Calculated properties

SnGe9Si2 (P3m1, trigonal), -2.4% biaxial strain in the (0001) plane
functional: GGA-PBEsol
lattice constant a: 3.924 Å
lattice constant c: 20.22 Å
density: 5.103 g/cm³
mean distance to the nearest neighbour: 2.428 Å
shortest distance from Ge to its first shell of neighbours: 2.401 Å
longest distance from Ge to its first shell of neighbours: 2.636 Å

Bi2Na2S3Se (Imm2, orthorhombic)
functional: GGA-PBE
lattice constant a: 5.725 Å
lattice constant b: 5.795 Å
lattice constant c: 11.95 Å
density: 5.354 g/cm³
mean distance to the nearest neighbour: 2.838 Å
shortest distance from S to its first shell of neighbours: 2.802 Å

InGa3O6 (R3), +1.2% biaxial strain in the (0001) plane
functional: GGA-PBEsol
lattice constant a: 5.197 Å
lattice constant c: 13.57 Å
density: 6.593 g/cm³
mean distance to the nearest neighbour: 1.968 Å
shortest distance from Ga to its first shell of neighbours: 1.941 Å
longest distance from Ga to its first shell of neighbours: 2.114 Å

Fe2CaSe4 (I41/amd, tetragonal)
functional: GGA-PBE
lattice constant a: 7.266 Å
lattice constant c: 11.69 Å
density: 5.035 g/cm³
mean distance to the nearest neighbour: 2.522 Å

CuCo7 (C2/m, monoclinic), -1% uniaxial strain along [001]
functional: GGA-PBEsol
lattice constant a: 7.781 Å
lattice constant b: 3.511 Å
lattice constant c: 6.909 Å
density: 9.342 g/cm³
mean distance to the nearest neighbour: 2.431 Å
shortest distance from Cu to its first shell of neighbours: 2.460 Å

LiAlH4 (I41/a), -1% uniaxial strain along [001]
functional: GGA-PBEsol
lattice constant a: 4.513 Å
lattice constant c: 9.838 Å
density: 1.258 g/cm³
mean distance to the nearest neighbour: 1.714 Å
shortest distance from Li to its first shell of neighbours: 2.019 Å
longest distance from Li to its first shell of neighbours: 2.097 Å
experiment: unstrained LiAlH4 (monoclinic, P21/c): density = 0.917 g/cm³

NbTaO5 (I4mm, tetragonal)
functional: GGA-PBEsol
lattice constant a: 5.239 Å
lattice constant c: 9.594 Å
density: 4.462 g/cm³
mean distance to the nearest neighbour: 1.904 Å
shortest distance from O to its first shell of neighbours: 1.882 Å
longest distance from O to its first shell of neighbours: 1.926 Å

NiPbBaO3 (Imm2, orthorhombic), at 2.5 GPa
functional: GGA-PBEsol
lattice constant a: 3.710 Å
lattice constant b: 3.827 Å
lattice constant c: 12.80 Å
density: 8.244 g/cm³
mean distance to the nearest neighbour: 2.110 Å
mean distance from the Ni site to its 4 nearest neighbours: 1.895 Å

Al2Ir (P4/mmm, tetragonal)
functional: GGA-PBE
lattice constant a: 4.290 Å
lattice constant c: 2.817 Å
density: 7.884 g/cm³
mean distance to the nearest neighbour: 2.566 Å
shortest distance from Ir to its first shell of neighbours: 2.566 Å
longest distance from Ir to its first shell of neighbours: 2.817 Å

AlGa2PAs2 (P3m1, trigonal)
functional: GGA-PBE
lattice constant a: 4.005 Å
lattice constant c: 9.807 Å
density: 4.232 g/cm³
mean distance to the nearest neighbour: 2.432 Å

GaInPSb (Pmm2, orthorhombic), +0.8% biaxial strain in the (010) plane
functional: GGA-PBEsol
lattice constant a: 4.219 Å
lattice constant b: 4.233 Å
lattice constant c: 6.078 Å
density: 5.160 g/cm³
mean distance to the nearest neighbour: 2.529 Å
shortest distance from Sb to its first shell of neighbours: 2.623 Å

Na3As-type sodium antimonide, -0.8% biaxial strain in the (0001) plane
functional: GGA-PBEsol
lattice constant a: 5.273 Å
lattice constant c: 9.470 Å
density: 2.778 g/cm³
mean distance to the nearest neighbour: 3.098 Å
shortest distance from Sb to its first shell of neighbours: 3.044 Å
longest distance from Sb to its first shell of neighbours: 3.432 Å
experiment: unstrained Na3Sb (Na3As type, P63/mmc): a = 5.366 Å; unstrained Na3Sb (hexagonal, P63/mmc): density = 2.67 g/cm³ (calculated from crystal structure)

GaInY2O6 (P-6m2, hexagonal), +1% uniaxial strain along [1-100]
functional: GGA-PBEsol
lattice constant a: 3.614 Å
lattice constant c: 11.76 Å
density: 5.758 g/cm³
mean distance to the nearest neighbour: 2.059 Å
shortest distance from Y to its first shell of neighbours: 2.275 Å
longest distance from Y to its first shell of neighbours: 2.307 Å

AlBN2 (P-6m2), at 1 GPa
functional: PBE+D3(BJ)
lattice constant a: 2.865 Å
density: 2.323 g/cm³
mean distance to the nearest neighbour: 1.654 Å
shortest distance from Al to its first shell of neighbours: 1.654 Å
longest distance from Al to its first shell of neighbours: 1.654 Å
change in volume: -3.672 %

ordered WS1.5Te0.5 (Imm2, orthorhombic), +1% uniaxial strain along [100]
functional: PBE+D3(BJ)
lattice constant a: 3.267 Å
lattice constant b: 25.79 Å
lattice constant c: 5.549 Å
density: 8.404 g/cm³
mean distance to the nearest neighbour: 2.456 Å
shortest distance from Te to its first shell of neighbours: 2.703 Å

Pb3S2Se (P-3m1, trigonal), +0.75% uniaxial strain along [0001]
functional: GGA-PBEsol
lattice constant a: 4.210 Å
lattice constant c: 10.41 Å
density: 7.947 g/cm³
mean distance to the nearest neighbour: 2.973 Å
shortest distance from Pb to its first shell of neighbours: 2.960 Å
longest distance from Pb to its first shell of neighbours: 3.039 Å

L10 FeNi
functional: GGA-PBEsol
lattice constant a: 2.482 Å
lattice constant c: 3.529 Å
density: 8.745 g/cm³
mean distance to the nearest neighbour: 2.482 Å
shortest distance from Ni to its first shell of neighbours: 2.482 Å
longest distance from Ni to its first shell of neighbours: 2.489 Å
experiment: a = 2.533, c = 3.582 Å (tetrataenite, X-ray diffraction); FeNi (tetrataenite, P4/mmm): density = 8.275 g/cm³ (calculated from cell)

B1 yttrium bismuthide
functional: GGA-PBE
lattice constant a: 6.327 Å
density: 7.812 g/cm³
mean distance to the nearest neighbour: 3.164 Å
experiment: a = 6.256 Å (NaCl type)

zinc silicon nitride (P3m1, trigonal)
functional: GGA-PBE
lattice constant a: 3.076 Å
lattice constant c: 5.266 Å
density: 4.675 g/cm³
mean distance to the nearest neighbour: 1.795 Å
shortest distance from N to its first shell of neighbours: 1.664 Å
longest distance from N to its first shell of neighbours: 2.118 Å

Co4BC (I422, tetragonal), no spin
functional: GGA-PBEsol
lattice constant a: 4.833 Å
lattice constant c: 4.220 Å
density: 8.711 g/cm³
mean distance to the nearest neighbour: 2.080 Å

MgCaTe2 (P3m1, trigonal), +2.4% biaxial strain in the (0001) plane
functional: GGA-PBEsol
lattice constant a: 4.853 Å
lattice constant c: 7.577 Å
density: 3.434 g/cm³
mean distance to the nearest neighbour: 2.857 Å
shortest distance from Mg to its first shell of neighbours: 2.779 Å
longest distance from Mg to its first shell of neighbours: 2.892 Å

ReMo2WS8 (Pmm2, orthorhombic), +2% uniaxial strain along [100]
functional: r2SCAN+D3(BJ)
lattice constant a: 3.228 Å
lattice constant b: 12.24 Å
lattice constant c: 5.479 Å
density: 6.277 g/cm³
mean distance to the nearest neighbour: 2.389 Å
shortest distance from Re to its first shell of neighbours: 2.358 Å

Sn3SiGe5C9 (P31m, trigonal), -1% biaxial strain in the (0001) plane
functional: GGA-PBEsol
lattice constant a: 5.699 Å
lattice constant c: 8.201 Å
density: 6.158 g/cm³
mean distance to the nearest neighbour: 1.971 Å
shortest distance from Ge to its first shell of neighbours: 1.937 Å
longest distance from Ge to its first shell of neighbours: 2.032 Å

Hf4CN3 (R-3m, rhombohedral)
functional: GGA-PBEsol
lattice constant a: 3.198 Å
lattice constant c: 31.32 Å
density: 13.79 g/cm³
mean distance to the nearest neighbour: 2.250 Å

bcc iron
functional: GGA-PBEsol
lattice constant a: 2.788 Å
density: 8.558 g/cm³
mean distance to the nearest neighbour: 2.415 Å
experiment: a = 2.866 Å (300 K, diffraction), density = 7.87 g/cm³ (α, bcc, 298 K)

Nb2TaN3 (C2/m, monoclinic), at 7.5 GPa
functional: GGA-PBE
lattice constant a: 5.409 Å
lattice constant b: 9.244 Å
lattice constant c: 5.366 Å
density: 10.70 g/cm³
mean distance to the nearest neighbour: 2.168 Å

α-tin
functional: GGA-PBEsol
lattice constant a: 6.540 Å
density: 5.639 g/cm³
mean distance to the nearest neighbour: 2.832 Å
shortest distance from Sn to its first shell of neighbours: 2.832 Å
longest distance from Sn to its first shell of neighbours: 2.832 Å
experiment: a = 6.46 Å (gray tin, diamond, 298 K), density = 5.75 g/cm³ (gray tin)

Mn3TiLi2O8 (Cmc21, orthorhombic)
functional: PBE+U
lattice constant a: 5.776 Å
lattice constant b: 10.50 Å
lattice constant c: 9.533 Å

NbZrHfSe6 (P3m1, trigonal)
functional: rev-vdW-DF2
lattice constant a: 3.659 Å
lattice constant c: 18.45 Å
density: 6.494 g/cm³
mean distance to the nearest neighbour: 2.660 Å

FeYAsS (P4/nmm), spins ferromagnetic
functional: GGA-PBE
lattice constant a: 4.449 Å
lattice constant c: 7.990 Å
density: 5.285 g/cm³
mean distance to the nearest neighbour: 2.529 Å

AlGa5N6 (Cm, monoclinic), -2.4% biaxial strain in the (001) plane
functional: GGA-PBEsol
lattice constant a: 11.40 Å
lattice constant b: 3.094 Å
lattice constant c: 7.652 Å
density: 5.851 g/cm³
mean distance to the nearest neighbour: 1.907 Å
shortest distance from Al to its first shell of neighbours: 1.879 Å

ordered Ga0.2Al0.8As (R3m, rhombohedral), +0.5% biaxial strain in the (11-20) plane
functional: GGA-PBEsol
lattice constant a: 4.027 Å
lattice constant c: 49.40 Å
density: 3.981 g/cm³
mean distance to the nearest neighbour: 2.461 Å
shortest distance from As to its first shell of neighbours: 2.460 Å
longest distance from As to its first shell of neighbours: 2.471 Å